First-principles data

TaGaCGe (R3m) by PBE → average volume per atom 17.3 Å³ per atom
PtWS₄ (P2/m), pressure: 1 GPa by r²SCAN+rVV10 → average volume per atom 18.7 Å³ per atom
TaN (P-62m), -1.5% biaxial strain in the (10-10) plane by PBEsol → mean density of states in a window of roughly ±0.2 eV centred on EF 0.095 states/eV per atom, ΔE vs. the undeformed cell 10.78 meV atom⁻¹, average in-plane normal stress (+ tensile, − compressive) -10.53 GPa
cuprite (copper(I) oxide) by LDA → calculated minimum direct energy gap 0.550 eV [lab value: band gap = 2.17 eV]
GaFeLa₂O₆ (R-3) by PBE (remark: doubtful) → harmonic mean of the directional hole effective masses 1.125 m₀
ordered Cd₀.₅Zn₀.₅O (P-4m2) by HSE06 → calculated minimum direct energy gap 1.473 eV
PbSb2O6-type CaSb2O6 (P-31m), +2.4% biaxial strain in the (10-10) plane by HSEsol → calculated VBM–CBM gap 4.36 eV [lab value: unstrained CaSb2O6 (layered structure, P-31m): band gap = 3.6 eV]
MgAgAs-type NiErSb, -0.75% (001) biaxial strain by PBEsol → average volume per atom 20.2 Å³ per atom [lab value: unstrained NiErSb (F-43m): volume = 20.55 Å³/atom (diffraction)]
AlGaIn₄P₆ (P3m1) by PET-MAD-S 1.6 (machine-learned potential) → average volume per atom 23.9 Å³ per atom
SnGa₂CdO₆ (P-6m2) by LDA → mean density of states in a window of roughly ±0.2 eV centred on EF 0.102 states/eV per atom
Cd₃SSeTe (P3m1), +3% (0001) biaxial strain by Stillinger-Weber (force field) (remark: without LO-TO splitting) → top zone-centre optical mode 335 cm-1
sulphur (S) (P3₂21), pressure: 1 GPa by PBE+D3(BJ) → calculated minimum direct energy gap 1.925 eV
ZnBi2Te4, sheet by vdW-DF2 → CBM depth below vacuum 4.95 eV
In4AlAs2Sb3 (Cm) by PET-OMat-S+D3(BJ) (machine-learned potential) → average volume per atom 31.1 Å³ per atom
Sc₂Ge₂Te₅ (P-3m1), +3% uniaxial deformation along [1-100], cell otherwise fixed by LDA (VWN) (remark: doubtful: it includes the strain energy of another functional's geometry) → ΔE vs. the undeformed cell 18.49 meV atom⁻¹
bct indium by PBEsol → mass per unit volume 7.409 g/cm3, ⟨dNN⟩ 3.223 angstrom, length of lattice vector a 3.654 angstrom, cell length c 3.854 angstrom, mean bond length between the In site and its 14 nearest neighbours 3.437 angstrom [lab value: density = 7.3 g/cm³ (face-centred tetragonal, 293 K), a = 3.253, c = 4.947 Å (In type, tI2, 298 K)]